With r2SCAN+rVV10, we obtain for monoclinic NbTe2 (C2/m) a volume per atom of 27.2 Å³/atom. Measurements on NbTe2 (C2/m) find a volume of 26.20 Å³/atom (diffraction).
With r²SCAN, we obtain for Ga2Mn9Ti6Si (P-3m1) a volume per atom of 14.3 Å³/atom.
With r²SCAN, we obtain for ordered W0.5Mo0.5Si2 (P4/mmm) a volume per atom of 13.4 Å³/atom.
With r2SCAN+rVV10, we obtain for NiBBi (Pnma) a volume per atom of 16.4 Å³/atom.
Calculations on TlCuCd3Zn7Co2S13 (Cm) with r²SCAN yield a volume per atom of 20.7 Å³/atom.
With r²SCAN, we obtain for CuFe3Ti4 (Im-3m) a volume per atom of 13.7 Å³/atom.
Calculations on YCoIn2 (C2/m) with r²SCAN yield a volume per atom of 21.6 Å³/atom.
With r2SCAN+rVV10, we obtain for VSnO3F (Pmn21) a volume per atom of 11.4 Å³/atom.
With r²SCAN, we obtain for MnSi2 (Cmcm) a volume per atom of 11.8 Å³/atom.
Calculations on RuInO3 (P21/c) with r²SCAN yield a volume per atom of 11.4 Å³/atom.
Calculations on SnIn2O2 (P3m1) with r2SCAN+rVV10 yield a volume per atom of 18.2 Å³/atom.
With r²SCAN, we obtain for In2WO3 (P-1) a volume per atom of 16.4 Å³/atom.